First-principles data

| formula | space group | case | experimental value | theory | remark | result |
|---|---|---|---|---|---|---|
| Nb1 Rh1 Ta1 Ti1 | F-43m, cubic | (110) slab, 8.9-Å-thick slab | - | GGA-PBEsol | - | density of states N(E) averaged over approximately E<sub>F</sub> ± 0.2 eV 1.136 states/eV per atom |
| Co5 Pd1 | P-3m1, trigonal | - | - | GGA-PBEsol | - | density of states N(E) averaged over approximately E<sub>F</sub> ± 0.2 eV 1.092 states/eV per atom; spin polarization around the Fermi energy -70.56 %; largest local magnetic moment (spin contribution) 1.777 Bohr magnetons |
| Ti1 W1 | Cmme, orthorhombic | (110) slab, 5.1-Å-thick slab | - | GGA-PBEsol | - | density of states N(E) averaged over approximately E<sub>F</sub> ± 0.2 eV 1.556 states/eV per atom |
| Pt5 Sc2 Zn1 | - | thin (100)-oriented layer, thickness ≈ 8 Å, indices referred to the ordered cell, Rh substituted for the outermost Pt | - | HSE | - | density of states N(E) averaged over approximately E<sub>F</sub> ± 0.2 eV 0.288 states/eV per atom |
| Ag3 Ba1 In1 | I4mm, tetragonal | (100) slab, 7.5-Å-thick slab | - | r²SCAN | - | density of states N(E) averaged over approximately E<sub>F</sub> ± 0.2 eV 0.577 states/eV per atom |
| Pt1 Ru5 | P-6m2, hexagonal | - | - | r2SCAN+SOC | - | density of states N(E) averaged over approximately E<sub>F</sub> ± 0.2 eV 0.886 states/eV per atom |
| ordered Hf<sub>0.5</sub>Ti<sub>0.5</sub>SeTe | Cm, monoclinic | atomically thin sheet, 1-layer | - | r2SCAN+D3(BJ) | - | density of states N(E) averaged over approximately E<sub>F</sub> ± 0.2 eV 0.225 states/eV per atom |
| ordered Nb<sub>2</sub>W<sub>0.5</sub>Mo<sub>2.5</sub> | P4/mmm, tetragonal | (110) slab, 6.8-Å-thick slab | - | DFT-LDA | - | density of states N(E) averaged over approximately E<sub>F</sub> ± 0.2 eV 1.220 states/eV per atom |
| C5 Hf4 V1 | - | thin (001)-oriented layer, parent-cubic {100} orientation, thickness of about 11 Å, with replacement of the outermost carbon by germanium | - | r²SCAN | - | density of states N(E) averaged over approximately E<sub>F</sub> ± 0.2 eV 0.528 states/eV per atom |
| La1 P5 Y4 | Immm, orthorhombic | - | - | optB88-vdW | - | density of states N(E) averaged over approximately E<sub>F</sub> ± 0.2 eV 0.102 states/eV per atom |
| Ni1 Pd2 Te6 | P-31m, trigonal | (10-10) slab, 6.0-Å-thick slab | - | r2SCAN+rVV10 | - | density of states N(E) averaged over approximately E<sub>F</sub> ± 0.2 eV 0.512 states/eV per atom |
| Ba4 In1 O1 | - | thin (001)-oriented layer, roughly 9 angstroms thick, using the ordered phase's crystallographic axes | - | r²SCAN | - | density of states N(E) averaged over approximately E<sub>F</sub> ± 0.2 eV 1.053 states/eV per atom |
| Ir1 Si2 Ti2 | C2/m, monoclinic | (010) slab, 3.9-Å-thick slab | - | HSE | - | density of states N(E) averaged over approximately E<sub>F</sub> ± 0.2 eV 0.581 states/eV per atom |
| Ag1 Au1 Sc1 | - | thin (100)-oriented layer, thickness of about 9 Å, with substitution of the outermost Ag by Pd | - | GGA-PBEsol | - | density of states N(E) averaged over approximately E<sub>F</sub> ± 0.2 eV 0.713 states/eV per atom |
| Ta2 W1 | Cmcm, orthorhombic | (001) slab, 9.2-Å-thick slab | - | mBEEF | - | density of states N(E) averaged over approximately E<sub>F</sub> ± 0.2 eV 0.927 states/eV per atom |
| Al5 Cu1 | Pmmm, orthorhombic | (110) slab, 11.2-Å-thick slab | - | rev-vdW-DF2 | doubtful | density of states N(E) averaged over approximately E<sub>F</sub> ± 0.2 eV 0.418 states/eV per atom |
| Ga1 Sc1 Y1 | - | thin (100)-oriented layer, thickness ≈ 8 Å, indices referred to the ordered cell, Cd substituted for the outermost Ga | - | HSEsol | - | density of states N(E) averaged over approximately E<sub>F</sub> ± 0.2 eV 0.961 states/eV per atom |
| Pt1 Sc2 Sn1 | P4/mmm, tetragonal | (110) slab, 6.9-Å-thick slab | - | optPBE-vdW | - | density of states N(E) averaged over approximately E<sub>F</sub> ± 0.2 eV 0.587 states/eV per atom |
| TiOCl | Pmmn | - | - | rev-vdW-DF2 | - | density of states N(E) averaged over approximately E<sub>F</sub> ± 0.2 eV 0.521 states/eV per atom |
| As1 Sr1 | P-6m2, hexagonal | (11-20) slab, 12.0-Å-thick slab | - | optB88-vdW | doubtful | density of states N(E) averaged over approximately E<sub>F</sub> ± 0.2 eV 0.272 states/eV per atom |
| Fe3Pt2Pd | P4/mmm | (101) surface, 10.4 Å film | - | GGA-PBEsol | - | density of states N(E) averaged over approximately E<sub>F</sub> ± 0.2 eV 0.842 states/eV per atom; spin polarization around the Fermi energy -58.55 % |
| Nb8 Rh1 | I4/mmm, tetragonal | - | - | GGA-PBEsol | - | density of states N(E) averaged over approximately E<sub>F</sub> ± 0.2 eV 0.824 states/eV per atom; modulus of rigidity (Hill average) 60.66 GPa; aggregate Young's modulus Y (VRH) 165.1 GPa; single-crystal elastic constant C11 308.6 GPa; single-crystal elastic constant C12 146.6 GPa; single-crystal elastic constant C13 144.7 GPa |
| Ca2PtP | Amm2 | (010) surface, 6.4 Å film | - | GGA-PBEsol | - | density of states N(E) averaged over approximately E<sub>F</sub> ± 0.2 eV 0.680 states/eV per atom |
| TbB2 | P6/mmm | - | ordered moment = 8.3 μB (for Tb, 5 K, neutron powder diffraction) | LDA+U | - | density of states N(E) averaged over approximately E<sub>F</sub> ± 0.2 eV 0.402 states/eV per atom; average band velocity magnitude at E<sub>F</sub> 5.422 10⁵ m/s; spin polarization around the Fermi energy -17.82 %; largest local magnetic moment (spin contribution) 6.031 Bohr magnetons |
| In1 S1 Sc2 | R-3m, rhombohedral | (11-20) slab, 7.1-Å-thick slab | - | r2SCAN+D3(BJ) | - | density of states N(E) averaged over approximately E<sub>F</sub> ± 0.2 eV 0.666 states/eV per atom |
| HfPdCuGa | F-43m | (110) surface, 6.6 Å film | - | r²SCAN | - | density of states N(E) averaged over approximately E<sub>F</sub> ± 0.2 eV 0.521 states/eV per atom |
| CePdSb | P63/mmc | (11-20) surface, 4.6 Å film | - | GGA-PBEsol | - | density of states N(E) averaged over approximately E<sub>F</sub> ± 0.2 eV 2.952 states/eV per atom; spin polarization around the Fermi energy 94.34 %; largest local magnetic moment (spin contribution) 0.836 Bohr magnetons |
| Ca3 In2 Mg2 | Immm, orthorhombic | (001) slab, 10.5-Å-thick slab | - | HSE | - | density of states N(E) averaged over approximately E<sub>F</sub> ± 0.2 eV 0.476 states/eV per atom |
| red copper oxide | P4<sub>3</sub>2<sub>1</sub>2, tetragonal | (101) slab, 3.5-Å-thick slab | - | vdW-DF2 | - | density of states N(E) averaged over approximately E<sub>F</sub> ± 0.2 eV 0.643 states/eV per atom |
| CaPtP | P-6m2 | - | - | GGA-PBEsol | - | density of states N(E) averaged over approximately E<sub>F</sub> ± 0.2 eV 0.393 states/eV per atom; average band velocity magnitude at E<sub>F</sub> 7.048 10⁵ m/s |
| N2 Sb1 U2 | P-3m1, trigonal | - | - | HSE | - | density of states N(E) averaged over approximately E<sub>F</sub> ± 0.2 eV 0.363 states/eV per atom; spin polarization around the Fermi energy 76.22 %; largest local magnetic moment (spin contribution) 1.338 Bohr magnetons |
| Ga2 Ni2 Sr1 | - | thin (001)-oriented layer, thickness ≈ 9 Å, indices referred to the ordered cell, Rh substituted for the outermost Ni | - | SG4 | doubtful | density of states N(E) averaged over approximately E<sub>F</sub> ± 0.2 eV 0.629 states/eV per atom |